## ZnHgBr4, sheet, +2.4% biaxial strain in its plane
HSE06@PBE results
ionization potential (IP): 7.64 eV

## HfAs (Fm-3m)
PET-OMat-S (machine-learned potential) results
v_L (polycrystal): 4.262 km s⁻¹
transverse sound velocity v_t of the polycrystalline aggregate: 2.175 km s⁻¹
Debye temperature Θ_D from the average sound velocity: 267.8 K

## ordered In0.25Sc0.25Al0.5N (P3m1), under 9 GPa pressure
PBE results
remark: without LO-TO splitting
maximum zone-center phonon frequency (no LO-TO splitting): 782 cm^-1

## La2Pd2Bi (P4/mbm)
PBE results
remark: without LO-TO splitting
maximum zone-center phonon frequency (no LO-TO splitting): 148 cm^-1

## KCdSb (P4/nmm), biaxially strained by -2% in the (001) plane
PBEsol results
remark: doubtful: the k-mesh, or the interpolation on it, may be too coarse
frequency of the lowest Γ-point optical mode (negative values denote imaginary frequencies): 34.60 cm^-1

## Sn2SeS3, sheet, +3% biaxial strain in its plane
r2SCAN results
ionization potential (IP): 7.04 eV

## lead(II) oxide (PbO), sheet
PBEsol results
remark: doubtful
calculated min. direct gap: 2.341 eV

## WSnS2Se2 (Cm)
optB88-vdW results
DOS within ~0.2 eV of E_F: 0.287 states/eV per atom

## rock-salt zirconium carbide (Fm-3m)
PBE results
N(E_F): 0.153 states/eV per atom
mean Fermi speed: 5.398 10⁵ m/s

## WCrP2Cl2 (P-6m2)
rev-vdW-DF2 results
volume: 16.3 Å3/atom

## ordered Ge0.25Si0.75 (P3m1), biaxially strained by +2.4% in the (0001) plane
GFN1-xTB (tight binding) results
strain energy E_s: 13.35 meV/atom
mean in-plane stress (negative in compression): 3.738 GPa

## Sr3Ti2SnO9 (P4/mmm)
PBE0 results
calculated electronic band gap: 4.09 eV

## ZrMoGeSi3 (Amm2)
PET-MAD-S 1.6 (machine-learned potential) results
G_VRH: 101.0 GPa
isotropic Young's modulus in the Voigt–Reuss–Hill (VRH) scheme: 245.5 GPa

## tetragonal scheelite NaO4I, biaxially strained by -1.5% in the (001) plane
PBE results
ε_s: 9.0
expt.: unstrained NaO4I (scheelite structure, I41/a): static permittivity = 6.3 (polycrystal, 298 K)

## HfTi5N6 (P2/m), biaxially strained by -1.2% in the (001) plane
PBEsol results
lattice parameter along the a axis: 5.161 Å
lattice parameter b: 2.983 Å
length of lattice vector c: 7.434 Å
mass density: 7.281 g/cm³
mean NN distance: 2.093 Å
shortest center-to-vertex distance in the Hf coordination polyhedron: 2.161 Å

## FePd3 (Pmmm), at the lattice parameters of FeCo3
PBEsol results
DOS within ~0.2 eV of E_F: 0.921 states/eV per atom
mean Fermi speed: 3.806 10⁵ m/s
spin polarization near the Fermi level: 14.07 %
largest on-site spin moment: 2.462 μ_B
expt.: unstrained FePd3 (Cu3Au type, Pm-3m): ordered moment = 2.7 μB (for Fe)

## CrReCo2P2 (Pmn21)
PBE results
spin polarization near the Fermi level: 28.79 %
largest on-site spin moment: 2.236 μ_B

## BaSnS2 (P21/c), +1% uniaxial strain along [010]
r2SCAN results
volume: 29.9 Å3/atom
expt.: unstrained BaSnS2 (P21/c): volume = 28.57 Å³/atom (diffraction)

## MgCd2S3 (P63mc)
r2SCAN results
hole effective mass (harmonic mean over directions): 0.501 m_e

## YPdAlO4 (I4mm)
RPBE results
remark: doubtful: it includes the strain energy of another functional's geometry
E_form: -1.95 eV per atom

## Sc12MnCoTe4 (P-62m), under 8 GPa pressure
PBEsol results
DOS within ~0.4 eV of E_F: 0.960 states/eV per atom

## zinc metasilicate (ZnSiO3) (R32), biaxially strained by +2% in the (0001) plane
HSE06@PBE results
calculated min. direct gap: 5.397 eV

## Nb4Ni3P8 (P-4m2)
PBE results
DOS within ~0.4 eV of E_F: 0.418 states/eV per atom

## cobalt (Co) (Fm-3m)
r2SCAN results
DOS within ~0.2 eV of E_F: 0.667 states/eV per atom
mean Fermi speed: 5.384 10⁵ m/s
spin polarization near the Fermi level: -61.09 %
G_VRH: 103.4 GPa
isotropic Young's modulus in the Voigt–Reuss–Hill (VRH) scheme: 266.7 GPa
single-crystal elastic constant C11: 281.8 GPa
expt.: Young's modulus = 199.7 GPa (β (fcc), 298 K), C11 = 225 GPa (298 K); Co (P63/mmc): shear modulus = 76.532 GPa

## Ti4MoAl3 (Cm), biaxially strained by -3% in the (100) plane
PBE results
calculated electronic band gap: 0.00 eV

## K2CaC2O6 (R-3m), -0.5% biaxial strain in the (0001) plane
PBE results
m_e*: 0.69 m_e

## ordered CuIn0.5Al0.5O2 (P2/m)
mBJ results
m_e*: 0.65 m_e

## VPtTe4 (P2/m), [100], [010] shear strain component = +2.25%
optB88-vdW results
DOS within ~0.2 eV of E_F: 0.615 states/eV per atom
spin polarization near the Fermi level: 48.56 %
largest on-site spin moment: 1.843 μ_B

## ZnSiPAs (R3m), -2% biaxial strain in the (0001) plane
PBEsol results
N(E_F): 0.308 states/eV per atom
mean Fermi speed: 4.656 10⁵ m/s

## ordered PdGe0.5Si0.5 (Pmc21)
PBEsol results
E_form: -0.55 eV per atom

## ordered In0.5Al0.5P0.5As0.5 (Pm), +3% [010] uniaxial strain
PET-OMAD-S+D3(BJ) (machine-learned potential) results
strain energy E_s: 5.292 meV/atom
σ (uniaxial, tension positive): 2.434 GPa

## Fe2Co4InSi (R-3m)
r2SCAN results
remark: doubtful: it includes the strain energy of another functional's geometry
E_form: -0.21 eV per atom